Calculated properties

formula, symmetry, system, measured, theory, remark, result
Hg₃Nb₂S₂Cl₁₂, R3̄m, -, -, DFT (PBE), -, formation enthalpy -1.01 eV/atom
NaBiW₂O₈, I4̄, -, "NaBiW2O8 (alloy, I41/a): band gap 3.47 eV (optical absorption)", an optimally tuned hybrid with spin-orbit coupling, -, computed band gap 4.18 eV
AgAuPS₃, C2, -, -, r²SCAN+D4, -, mean atomic volume 21.6 A^3/atom
GaCrSe₃, P3̄m1, -, -, r²SCAN+rVV10, -, formation enthalpy -0.74 eV/atom
Fe₃TiO₆, P1, -, -, r²SCAN+U, -, decomposition energy (negative if stable) 51 meV/atom
CsHgOBr, Cmcm, -, -, r²SCAN+rVV10, -, density 6.21 g/cc; decomposition energy (negative if stable) 40 meV/atom; cohesive energy per atom 2.68 eV/atom
CeTaN₃, Pnma, -, -, DFT (PBE), -, mean atomic volume 12.8 A^3/atom
Ca₂LaBiO₆, Pc, -, -, DFT (PBE), -, magnetic moment per atom 0.00 Bohr magnetons per atom
LaSeCl, Pnma, -, -, DFT (PBE), -, formation enthalpy -2.21 eV/atom
Eu₄Be₃Si₅, P6̄m2, -, -, r2SCAN meta-GGA, -, bulk modulus K 68 GPa
TlLaF₆, C2, -, -, r2SCAN meta-GGA, -, computed minimum direct energy gap 3.22 eV
Tl2AgAsS4, I-42m, -, -, HSE06 hybrid DFT, -, computed minimum direct energy gap 1.63 eV
Na₂BrCl₃, C2/m, -, -, r2SCAN meta-GGA, -, bulk modulus K 18 GPa
Li2MoO4, Fd-3m, -, Li2MoO4 (R-3): formation enthalpy -363.36 kcal/mol (298 K), DFT (PBE), -, formation enthalpy -2.16 eV/atom
CaSiO₃, I4/mcm, -, -, HSE06 hybrid DFT, -, computed band gap 5.98 eV
Fr₂Ta₃O₅Cl₇, Amm2, NM calculation, -, rev-vdW-DF2, -, mean atomic volume 24.1 A^3/atom
GdPd₆Ag, P4/mmm, -, -, r2SCAN meta-GGA, the magnetic order is undecided, magnetic moment per atom 0.00 Bohr magnetons per atom
TlNiCl3, R-3m, -, -, r²SCAN+U+rVV10, -, computed band gap 3.03 eV
GaSn₂Cl₅, I4/mcm, -, -, HSE06 hybrid DFT, -, computed minimum direct energy gap 3.75 eV
Al₃RhO₆, R3̄, "gap: HSE06, wavelength: 589, thickness: 500", -, r²SCAN+rVV10 with independent particles and HSE06's gap, -, high-frequency dielectric constant ε_∞ in the independent-particle approximation 3.97
BaAu3, P63/mmc, -, -, DFT (PBE), -, mean atomic volume 26.6 A^3/atom
LaNiF₇, P2₁, -, -, r2SCAN meta-GGA, -, mean atomic volume 14.1 A^3/atom
Tl4SiS4, F-43m, -, "Tl4SiS4 (monoclinic): density 6.59 g/cm³ (calculated from lattice parameters, X-ray)", DFT (PBE), -, density 4.92 g/cc; decomposition energy (negative if stable) 105 meV/atom; cohesive energy per atom 3.20 eV/atom
ThPt₂, P4/nmm, NM calculation, -, r2SCAN meta-GGA, -, density 16.22 g/cc; cohesive energy per atom 7.03 eV/atom; electronic DOS g(E_F) 0.354 per eV per atom
YCrSe₃, Pnma, -, -, r2SCAN meta-GGA, -, computed minimum direct energy gap 0.28 eV
CsCuNiF₆, Imma, -, -, r2SCAN meta-GGA, -, largest atom-resolved magnetic moment 1.42 Bohr magnetons; magnetization 0.00 T; absolute DOS spin polarization at E_F 96 %; ferromagnetic stabilization energy relative to the lowest competing magnetic order -84.2 meV per magnetic atom
W₆CoP₂, P4̄m2, -, -, r2SCAN meta-GGA, -, density 15.49 g/cc; decomposition energy (negative if stable) 32 meV/atom; cohesive energy per atom 6.77 eV/atom; electronic DOS g(E_F) 0.49 per eV per atom
Mo₂TcO₈, C2/m, -, -, HSE06+D3, -, computed minimum direct energy gap 2.56 eV; density 4.61 g/cc
Tl₂PtI₅, P2/m, -, -, HSE06 hybrid DFT, -, computed minimum direct energy gap 1.34 eV
BaMnSi2O6, C2/c, -, -, r²SCAN+U, -, formation enthalpy -3.01 eV/atom
YbPdAs, P6₃/mmc, -, -, r2SCAN meta-GGA, -, mean atomic volume 20.3 A^3/atom
GdTi3Te6, R-3, -, -, r2SCAN meta-GGA, -, largest atom-resolved magnetic moment 7.01 Bohr magnetons; magnetization 0.24 T